crystal; space group; system; method; remark; result; measured
trigonal Te; P3221; (0001) surface, 21.9 Å film; r2SCAN meta-GGA; doubtful: it includes the strain energy of another functional's geometry; specific surface energy 0.48 J/m²; -
monoclinic Mg4Zn3O7; C2/m, monoclinic; -; PBE+D3; -; "calculated largest spacing between adjacent energy levels near the Fermi level 2.046 eV; calculated electronic gap between occupied and empty levels 2.046 eV"; -
TaWN2; Imm2; neutral W vacancy, 32-atom cell, from the pure elements; DFT-LDA; doubtful: it includes the strain energy of another functional's geometry; E_f -1.10 eV; -
Pd3P2S8; P-3m1; sheet, 2 layers; PBE+D3(BJ); -; cleavage energy E_cl 0.45 J/m²; -
tetragonal LiSbO2; P4mm, tetragonal; atomically thin sheet, 2L; DFT-LDA; -; harmonic mean of the directional hole effective masses 0.728 m_0; -
trigonal ordered WS0.25Se1.75; P3m1, trigonal; substitutional vanadium on the tungsten site (site 1 of 4), 1/12 substitution; DFT (PBE); doubtful: it includes the strain energy of another functional's geometry; ΔE_sub -0.33 eV; -
CoAuInBi; Pmn21; (010) surface, 21.3 Å film; DFT (PBEsol); -; "mean distance to the closest neighbouring atom 2.643 Å; film thickness measured between the outermost atomic centers 21.02 Å; shortest interatomic contact 2.594 Å"; -
scheelite-type LuVO4; I41/a; (001) surface, 8.2 Å film; DFT (PBEsol); -; "mean distance to the closest neighbouring atom 1.805 Å; film thickness measured between the outermost atomic centers 7.257 Å; shortest interatomic contact 1.696 Å"; -
trigonal H2Cd2O2BrCl (11-20) surface; P3m1, trigonal; slab thickness = 9.2 Å; DFT (PBEsol); -; "film thickness measured between the outermost atomic centers 8.589 Å; shortest interatomic contact 0.977 Å"; -
tetragonal TiAl (100) surface; P4/nmm, tetragonal; slab thickness = 8.4 Å; DFT (PBEsol); -; specific surface energy 1.65 J/m²; -
orthorhombic CoNiCuAl3 (010) surface; Amm2, orthorhombic; slab thickness = 4.1 Å; EAM (force field); -; specific surface energy 1.19 J/m²; -
trigonal SnGeSi; P3m1, trigonal; substitutional boron on the silicon site (next to 1 Ge and 3 Si), 12.5% B-doped; SCAN; -; DOS near E_F (about ±0.4 eV) 0.127 states/eV per atom; -
cubic ordered Zn0.75Cd0.25O; P-43m, cubic; -; PBEsol+D3(BJ); doubtful: it includes the strain energy of another functional's geometry; E_form -1.28 eV per atom; -
delafossite YCuO2 (11-20) surface; R-3m, rhombohedral; slab thickness = 3.5 Å; DFT (PBEsol); -; electron affinity (EA) 2.34 eV; -
trigonal ordered Cd0.5Zn0.5S0.5Se0.5 (11-20) surface; P3m1, trigonal; slab thickness = 8.2 Å; DFT (PBE); -; electron affinity (EA) 4.07 eV; -
PtAg3Cu4; R3m; (11-20) surface, 5.4 Å film; DFT (PBEsol); -; DOS near E_F (about ±0.2 eV) 0.389 states/eV per atom; -
rhombohedral ordered PbS0.6Se0.2Te0.2 (11-20) surface; R3m, rhombohedral; slab thickness = 4.3 Å; DFT-LDA; -; E_vac − E_VBM 5.05 eV; -
LaPd2Ge2; Fmmm; Al substituting for Ge, under +1.6% of biaxial strain in the (110) plane (on the ordered crystal's own axes), 25% Al; SCAN; -; DOS near E_F (about ±0.4 eV) 0.606 states/eV per atom; -
tetragonal SiC; I-4m2, tetragonal; at a (001) biaxial strain of +1%; PW91; -; "calculated largest spacing between adjacent energy levels near the Fermi level 1.223 eV; calculated electronic gap between occupied and empty levels 1.223 eV"; unstrained SiC (4H, P63mc): band gap 3.2 eV (300 K)
orthorhombic HfO2; Pca2_1, orthorhombic; -; GW (G₀W₀@PBE); -; "calculated largest spacing between adjacent energy levels near the Fermi level 5.932 eV; calculated electronic gap between occupied and empty levels 5.932 eV"; HfO2 (phase not stated): band gap 6.0 eV (gate dielectric)
tetragonal TaRuN; P4/nmm, tetragonal; -; DFT (PBE); -; "elastic tensor component C33 416.6 GPa; elastic tensor component C44 132.7 GPa; Hill-averaged Poisson ratio 0.276; polycrystalline longitudinal sound velocity 6.077 km s⁻¹; transverse elastic wave velocity in the polycrystal 3.378 km s⁻¹; Debye temperature Θ_D from the average sound velocity 487.1 K"; -
orthorhombic ordered Hf0.5Ti0.5O2 (100) surface; Pmma, orthorhombic; slab thickness = 7.8 Å; DFT (PBE); -; calculated minimum vertical band gap 2.873 eV; -
γ-P3N5; -; substitutional silicon on the phosphorus site (4-fold site), 1/12 substitution; r2SCAN meta-GGA; doubtful; ΔE_sub 0.62 eV; -
PbBr2; Cmce; -; HSE06@PBE; doubtful: a label or description may not fit the structure that was computed; calculated bandgap 3.27 eV; PbBr2 (Pnma): band gap 4.1 eV (8 K, two-photon excitation spectroscopy)
vacancy-ordered double perovskite Cs2SnCl6; Fm-3m; (110) surface, 7.3 Å film; HSE06@PBE; -; E_vac − E_VBM 8.22 eV; -
rhombohedral ordered In0.75Ga0.25Se0.5S0.5; R3m, rhombohedral; substitutional arsenic on the selenium site (site 1 of 2), 1/8 substitution; PBE+D3(BJ); -; "calculated largest spacing between adjacent energy levels near the Fermi level 0.302 eV; calculated electronic gap between occupied and empty levels 0.000 eV"; -
tetragonal SiGe2N4; I-42d, tetragonal; -; r2SCAN+D3(BJ); -; average ε_∞ 4.992; -
hexagonal Sn2CGe; P6_3mc, hexagonal; -; PET-OMat-S (machine-learned potential); -; "Hill shear modulus 29.05 GPa; polycrystalline Young's modulus (Hill) 75.41 GPa; elastic tensor component C11 91.78 GPa; elastic tensor component C12 42.07 GPa; elastic tensor component C13 42.61 GPa; elastic tensor component C33 127.1 GPa"; -
LaScNb2O8; I-4; neutral Nb vacancy (site 1 of 2), 24-atom cell; DFT (PBEsol); -; "total spin moment per cell 5 μB; maximum local spin moment 0.820 μB"; -
trigonal ordered Ge0.75Si0.25; P3m1, trigonal; neutral interstitial lithium, cell size N_atoms = 36; DFT-LDA; -; calculated electronic gap between occupied and empty levels 0.000 eV; -
Co2Ni2Cu; Immm; (001) surface, 6.2 Å film; DFT (PBEsol); -; WF 4.57 eV; -
monoclinic ordered W0.5Mo0.5STe; Cm, monoclinic; atomically thin sheet, layer count 1; LAK; doubtful; E_vac − E_VBM 4.41 eV; -